Computed values

R-phase bismuth iron oxide (at 10 GPa) was studied in PBEsol, where its volume equals 11.2 Å³ per atom. Measurements on BiFeO3 (R3c) at ambient pressure find a volume of 12.36 Å³/atom (296 K, diffraction).

Within r2SCAN, monoclinic HfTiO4 (hafnium titanate) (Pc, no. 7) (-2.4% biaxial (001) strain at constant perpendicular cell length) is found to have a theoretical band gap of 3.47 eV. Measurements on HfTiO4 (orthorhombic, Pbcn) find an optical gap of 3.42 eV (film, annealed, indirect allowed transition, XPS Hf:Ti 0.38:0.62, optical absorption).

Within PBEsol, wurtzite zinc monoselenide (biaxial ε∥ = +1%, (0001) plane) (remark: without LO-TO splitting) is found to have a highest zone-center phonon of 212 cm⁻¹. In experiments on unstrained ZnSe (zincblende, F-43m), the highest zone-centre phonon is 207 cm⁻¹ (Raman scattering).

α-tin(II) selenide (under uniaxial strain of +0.75% in the [010] direction) was studied in rev-vdW-DF2, where its volume equals 27.4 Å³ per atom. As measured, unstrained SnSe (Fm-3m) has a volume of 27.27 Å³/atom (diffraction).

Within PBEsol, orthorhombic HfTiSi2 (Pmmm, no. 47) (remark: doubtful: it includes the strain energy of another functional's geometry) is found to have a formation energy of -0.54 eV per atom.

Within WC, orthorhombic Ta3VO10 (Amm2, no. 38) (remark: doubtful) is found to have a hole mass (harmonic mean over directions) of 4.130 m_e.

Within PBEsol, rosiaite (lead metaantimonate) (biaxial ε∥ = +0.8%, (10-10) plane) is found to have an electron effective mass of 0.40 electron masses.

orthorhombic Ni2GeSi (Pmc2_1, no. 26) (under uniaxial strain of +3% in the [100] direction) was studied in PBEsol, where its density of states within about 0.2 eV of the Fermi level equals 0.257 states/eV per atom, its energy relative to the unstrained cell equals 3.295 meV/atom and its uniaxial stress, positive in tension equals 2.958 GPa.